Calculated properties

With GLLB-SC, we obtain for Zn4SSe2Te [Pmm2] an effective mass of electrons of 0.14 mₑ.
With PBE, we obtain for tetragonal InZnAg6 [#123] an a-axis length of 4.174 angstrom, a cell parameter along the c axis of 8.281 angstrom, a theoretical density of 9.523 g/cm3 and a ⟨d_NN⟩ of 2.896 angstrom.
Calculations on cubic Ni5Hf [#216] (ε_[110] = -1.5%, uniaxial) with PBE yield a D(E) averaged from about 0.2 eV below to about 0.2 eV above E_F of 1.126 states/eV per atom, an E(ε) − E(0) of 2.261 meV/atom and a σ (uniaxial, tension positive) of -3.718 GPa.
Calculations on cubic NbZrSrBaO6 [#216] with AM05 (remark: doubtful: it includes the strain energy of another functional's geometry) yield an E_f of -3.02 eV atom⁻¹.
Calculations on zinc-blende CdS with r2SCAN yield a theoretical density of 4.712 g/cm3, a ⟨d_NN⟩ of 2.548 angstrom, an a-axis length of 5.884 angstrom and a minimum distance from Cd to any other atom of 2.548 angstrom. As measured, it has a density of 4.82 g/cm³ (cubic) and a = 5.818 Å.
Calculations on orthorhombic Ni6PtFe [#25] (+2% (010) biaxial strain) with MACE-MPA-0 (machine-learned potential) yield an E(ε) − E(0) of 9.786 meV/atom and an average in-plane stress (tensile positive) of 6.628 GPa.
With PBEsol, we obtain for Li2VNbSe6 [P4/m] an E_f of -0.64 eV atom⁻¹.
With r2SCAN, we obtain for tetragonal GeSi5 [#119] (-2.25% (001) biaxial strain) an E(ε) − E(0) of 12.18 meV/atom and an average in-plane stress (tensile positive) of -4.338 GPa.
Calculations on tetragonal BiOBr [P4/nmm] (+0.75% uniaxial strain along [100]) with r²SCAN+D3(BJ) (remark: doubtful) yield a hole eff. mass (directional harmonic avg.) of 1.021 mₑ.
With PBE, we obtain for trigonal GaScYN3 [#156] (remark: doubtful: it includes the strain energy of another functional's geometry) an E_f of -1.12 eV atom⁻¹.
With PBEsol, we obtain for cubic ordered Si0.5Sn0.5 [#225] (remark: doubtful: it includes the strain energy of another functional's geometry) a relative energy vs. the P-3m1 polymorph of 65.23 meV/atom.
Calculations on cubic NaSb [#227] with PBE (remark: without LO-TO splitting) yield a highest-frequency Γ mode without LO–TO splitting of 141 cm⁻¹.
Calculations on cubic MnCaO3 (at 2.5 GPa) with r2SCAN yield a largest on-site spin moment of 2.639 Bohr magnetons. When MnCaO3 (orthorhombic perovskite, Pnma) at ambient pressure is measured, the ordered moment is 2.75 μB (for Mn).
Calculations on tetragonal ordered Hf0.5Ti0.5O2 [#115] with SevenNet-0 (machine-learned potential) yield a V/N of 10.7 Å^3/atom.
With HSE06@PBE, we obtain for TaNbO5 [I4mm] a calculated E_g (direct) of 3.169 eV.
Calculations on cubic Pt3V [#221] (-0.5% (111) biaxial strain) with WC yield a D(E) averaged from about 0.2 eV below to about 0.2 eV above E_F of 1.122 states/eV per atom, a spin polarisation near the Fermi level of 72.45 % and a largest on-site spin moment of 1.417 Bohr magnetons. Measurements on unstrained Pt3V (phase not stated) find an ordered moment of 1 μB (for V, 1.7 K, atomically ordered).
Calculations on rammelsbergite (NiAs2) (ε_[010] = +3.6%, uniaxial) with r2SCAN yield a V/N of 16.6 Å^3/atom. As measured, unstrained NiAs2 (Pnnm) has a volume of 16.29 Å³/atom (diffraction).
Calculations on orthorhombic BN [#42] (+0.75% (010) biaxial strain) with GW (G0W0@PBE) yield a calculated E_g (direct) of 6.142 eV. As measured, BN (hexagonal (h-BN), P63/mmc) has a smallest direct gap of 6.4 eV (film, 300 K, photocurrent spectroscopy).
With PBE, we obtain for orthorhombic Ni4CeSi [#65] (-1.5% (001) biaxial strain) a longest Ce–neighbour distance in the first coordination sphere of 3.227 angstrom and a perpendicular strain ε_⊥ along the (001) normal of 1.260 %.
With PBE+U, we obtain for AlNiNa2F7 weberite a net magnetization of 0.00 μB per atom. When it is measured, the saturation moment per atom is 0.00755 μB (spontaneous moment, extrapolated to 0 K, magnetisation).
With PBEsol, we obtain for LuNi2Si2 [I4/mmm] a theoretical density of 8.202 g/cm3, a ⟨d_NN⟩ of 2.408 angstrom, an a-axis length of 3.870 angstrom, a cell parameter along the c axis of 9.424 angstrom and a Lu-site bond length averaged over the 18 nearest neighbours of 3.072 angstrom.
Calculations on spinel Cr2HgS4 with PBEsol yield a D(E) averaged from about 0.4 eV below to about 0.4 eV above E_F of 0.090 states/eV per atom, a spin polarisation near the Fermi level of 37.40 % and a largest on-site spin moment of 2.858 Bohr magnetons. When it is measured, the ordered moment is 2.71 μB (for Cr, 4.2 K).
With PET-OMat-S (machine-learned potential), we obtain for orthorhombic Pd3Pt3Si2 [#47] a VRH shear modulus G of 69.88 GPa and a Young's modulus (Voigt–Reuss–Hill average) of 187.6 GPa.
With PET-OMAD-S (machine-learned potential), we obtain for trigonal Mg2CaSb2 [#164] a bulk modulus B of 40 GPa.